We ran HSE on MgCs2H4 (I4/mmm, No. 139) (-1.6% [100] uniaxial strain) and found that its calculated band gap is 3.95 eV.
We ran HSE on PdCaBaO4 (P2/m, No. 10) and found that its calculated band gap is 2.32 eV.
We ran optB88-vdW on Pb2CaBr6 (R-3m, No. 166) and found that its calculated band gap is 2.53 eV.
When ordered Hf1.5Zr0.5Ge0.5Si0.5 (C2, No. 5) is calculated with HSE, the calculated band gap is 0.00 eV.
We ran TASK on Al2S2Se (I41md, No. 109) and found that its calculated band gap is 4.23 eV.
We ran DD-PBE0 on paraelectric barium monoaluminate (+1.8% shear, axes [1-100] and [0001]) and found that its calculated band gap is 7.29 eV. In the lab, BaAl2O4 (P63) shows an optical gap of 6.5 eV (roughly, at 10 K, by ultraviolet excitation spectroscopy, on a powder).
We ran OFR2 on Cs3Bi3SeS5 (Cm) and found that its calculated band gap is 1.25 eV.
When calcium magnesium dioxide (CaMgO2) (P4/nmm, No. 129) is calculated with vdW-DF3-opt1, the calculated band gap is 2.87 eV.
When Sn2AgNi2Pd (Cmmm, No. 65) (+1.6% biaxial strain parallel to (100)) is calculated with AM05, the calculated band gap is 0.00 eV.
When beta-gallia (C2/m, No. 12) is calculated with optB88-vdW, the calculated band gap is 2.18 eV. As measured, it has a band gap of 4.7 eV (beta (monoclinic), XPS O 1s energy loss).
We ran HSE on ZnLiRbO2 (C2/m, No. 12) and found that its calculated band gap is 3.86 eV.
When AuSb (I4/mmm) is calculated with HSEsol, the calculated band gap is 0.00 eV.
When FeSr2O3 (Immm, No. 71) is calculated with optB86b-vdW, the calculated band gap is 0.00 eV.
We ran PBEsol+DMFT on RuKSe2 (R3m, No. 160) and found that its calculated band gap is 0.00 eV.
When chalcopyrite beryllium silicon nitride (+1% biaxial strain parallel to (110)) is calculated with r²SCANh, the calculated band gap is 4.93 eV.
When RhLiF4 (Cmmm, No. 65) is calculated with PBEsol+DMFT, the calculated band gap is 2.81 eV.